revPBE run on zircon-type yttrium chromate(V) finished: c33 = 273 GPa, c44 = 43.7 GPa, c66 = 16.7 GPa
HSE06 run on α-calcium silicon nitride finished: calculated direct gap Eg^dir = 4.76 eV [expt.: optical gap = 4.16 eV (orthorhombic, powder, diffuse reflection spectrum)]
HSE06+D3 run on ytterbium arsenide (YbAs) in #225 finished: local spin moment on Yb = 0.97 μ_B [expt.: ordered moment = 0.82 μB (for Yb)]
PBE0 run on CdCl2-type cobalt(II) chloride finished: calculated energy gap = 5.02 eV [expt.: optical gap = 3.35 eV (single crystal, charge-transfer absorption edge)]
r²SCAN run on Heusler Ni2HfAl in Fm-3m finished: cell parameter a = 6.042 Å [expt.: a = 6.081 Å (Cu2MnAl type)]
MS2 run on AlLa in #63 finished: cell parameter a = 9.411 Å, lattice parameter b = 7.714 Å, unit-cell parameter c = 5.719 Å
B3LYP run on Ba8Sn4S15 in Pca21, on the r2SCAN+rVV10 structure finished: calculated direct gap Eg^dir = 3.26 eV [expt.: band gap = 2.31 eV (orthorhombic)]
rVV10 run on face-centered cubic metallic lead finished: longitudinal elastic wave velocity = 2.30 km s⁻¹, transverse sound velocity vt = 1.03 km s⁻¹, Debye temperature TD = 107 K [expt.: longitudinal speed of sound = 1960 m/s, or 1.96 km/s (298 K, rolled), transverse speed of sound = 0.7 km/s (293 K), Debye temperature = 88 K (approximate value)]